* Al2Pd7Sr3 (#166): PET-OMat-S (machine-learned potential) K0 79 GPa
* uranium(IV) oxysulfide (UOS) (#129), As_S center, 1/8 substitution: DFT (r2SCAN) (remark: doubtful) electronic DOS in a window of about ±0.4 eV centered on the Fermi energy 0.665 states/eV per atom, electron spin polarization in an energy window around EF 96.88 %
* YB2C2(1 0 1) surface (#140), 10.6-Å-thick slab: WC electronic DOS in a window of about ±0.2 eV centered on the Fermi energy 0.187 states/eV per atom
* Zn3CuHf4 (#123), neutral Cu_Hf center (14-fold site), 32 atoms per supercell, pure elements as reference: DFT (r2SCAN) defect formation energy 0.64 eV
* Ca3SiO (#74), Pt_Ca center (11-fold site), 1/18 substitution: hybrid DFT (HSE06) calculated width of the largest electronic gap close to EF 0.570 eV, calculated ε(lowest unoccupied) − ε(highest occupied) 0.000 eV; vs experimental value: undoped Ca3SiO (Imma): band gap = 0.87 eV (powder, diffuse reflectance)
* SnSb2Te4 (R-3m), Ru substituting for Sb, 1 in 8: r2SCAN+rVV10 substitution energy E_sub 0.66 eV
* ordered Mg0.625Zn0.375 (#12): DFT (r2SCAN) (remark: doubtful) electronic DOS in a window of about ±0.4 eV centered on the Fermi energy 0.289 states/eV per atom
* PdCu2Se4 (Imma), neutral Se vacancy (next to 3 Cu and 1 Pd), 28-atom cell, from the pure elements: MS-B86bl (remark: doubtful: it includes the strain energy of another functional's geometry) defect formation energy 0.53 eV
* Zr2Si (I4/mmm), (100) surface, 3.9 Å film: DFT (PBEsol) surface energy 2.00 J/m2
* Ga3Al4P7 (Imm2), In substituting for Al (site 1 of 2), 1 in 8: DFT (PBEsol) substitution energy E_sub 0.82 eV
* Cd2MgSSe2 (#156): HISS+SOC calculated smallest valence-to-conduction band gap at the same k-point 2.193 eV, hole conductivity effective mass (directional harmonic mean) 0.485 m_0
* hexagonal mercury monoxide, Au_Hg center, 1/12 substitution: rVV10 cell spin magnetic moment 1 μ_B, largest single-site spin moment (m_max) 0.284 μ_B
* Pb2CaTe3(0 1 0) surface (#71), 12.8-Å-thick slab: DFT-LDA calculated smallest valence-to-conduction band gap at the same k-point 1.233 eV
* Pd2AsTe (#14): DFT (PBEsol) atomic volume 19.0 A^3/atom
* MoSr3O6 (#148), K_Sr center, 1/12 substitution: hybrid DFT (HSE06) calculated width of the largest electronic gap close to EF 2.372 eV, calculated ε(lowest unoccupied) − ε(highest occupied) 2.372 eV, cell spin magnetic moment 1 μ_B, largest single-site spin moment (m_max) 0.554 μ_B
* La3NiInSbS6 (P1), close pair: r2SCAN+rVV10 (remark: not the ground state) calculated ε(lowest unoccupied) − ε(highest occupied) 0.182 eV